{"formula": "MnZnTe2", "sg": "P-4m2", "case": "+1.5% biaxial strain in the (001) plane, other dimensions held", "xc": "PBEsol", "electron effective mass [electron masses]": 0.69}
{"formula": "Si2GeO6", "sg": "C2", "case": "+2.4% biaxial strain in the (001) plane", "xc": "SevenNet-0 (machine-learned potential)", "volume [Å³ per atom]": 14.2}
{"formula": "Heusler ScCu₂In", "sg": "Fm-3m", "xc": "PET-OMat-S (machine-learned potential)", "shear modulus (Hill average) [GPa]": 46.19, "Young's modulus (Hill average) [GPa]": 119.4, "elastic constant C11 [GPa]": 128.2, "elastic constant C12 [GPa]": 80.01, "elastic constant C44 [GPa]": 71.27, "Poisson's ratio (Hill average)": 0.293}
{"formula": "BaTi₂SnS₆", "sg": "P4/mmm", "case": "on the lattice of PbTi2SnS6", "xc": "PBEsol", "mean distance to the nearest neighbour [Å]": 2.532, "mean distance from the Ba site to its 12 nearest neighbours [Å]": 3.357}
{"formula": "Fe₃Co₂Ni", "sg": "Cmmm", "case": "on the lattice of Fe3Co2Pd", "xc": "PBE", "density of states within about 0.2 eV of the Fermi level [states/eV per atom]": 0.989, "spin polarisation near the Fermi level [%]": -69.33, "largest spin moment on one atom [μB]": 2.910}
{"formula": "HfFe₂", "sg": "Fd-3m", "xc": "revPBE", "formation energy [eV per atom]": -0.34}
{"formula": "NiAgSi₄", "sg": "P4/mmm", "case": "-1% biaxial strain in the (001) plane", "xc": "PBEsol", "strain normal to the (001) plane [%]": 1.435}
{"formula": "Ta2NbSi6", "sg": "C222", "case": "+2% biaxial strain in the (001) plane", "xc": "r2SCAN", "volume [Å³ per atom]": 14.9}
{"formula": "GeSb2SeTe3", "case": "sheet, +1.2% biaxial strain in its plane", "xc": "PBE", "calculated smallest direct gap [eV]": 0.445}
{"formula": "GeSc2Te4", "case": "sheet, -1.2% biaxial strain in its plane", "xc": "rev-vdW-DF2", "mean distance to the nearest neighbour [Å]": 2.831, "height between the outermost atoms [Å]": 11.12, "shortest distance from Te to its first shell of neighbours [Å]": 2.766, "longest distance from Te to its first shell of neighbours [Å]": 3.015}
{"formula": "WVO₄", "sg": "Cmmm", "case": "-1% biaxial strain in the (001) plane", "xc": "LDA", "lattice constant a [Å]": 6.517, "lattice constant b [Å]": 6.654, "lattice constant c [Å]": 2.729, "density [g/cm³]": 8.386, "mean distance to the nearest neighbour [Å]": 1.900, "shortest distance from V to its first shell of neighbours [Å]": 1.886}
{"formula": "Sr₂PbTiO₆", "sg": "P4mm", "xc": "PBEsol", "remark": "doubtful", "calculated band gap [eV]": 0.78}
{"formula": "NaAs", "sg": "P4/mmm", "xc": "PBEsol", "volume [Å³ per atom]": 19.6}
{"formula": "MgSnN2", "sg": "P3m1", "case": "on the lattice of MgGeN2", "xc": "PBE", "calculated smallest direct gap [eV]": 0.204, "lab value": "unstrained MgSnN2 (alloy, Fm-3m): band gap = 2.3 eV"}
{"formula": "HfZrO4", "sg": "P21", "case": "+1.6% biaxial strain in the (100) plane", "xc": "revPBE", "electron effective mass [electron masses]": 1.37}
{"formula": "ordered Sc₀.₅Ga₀.₅N", "sg": "R-3m", "xc": "r2SCAN", "remark": "doubtful: it includes the strain energy of another functional's geometry", "formation energy [eV per atom]": -1.17}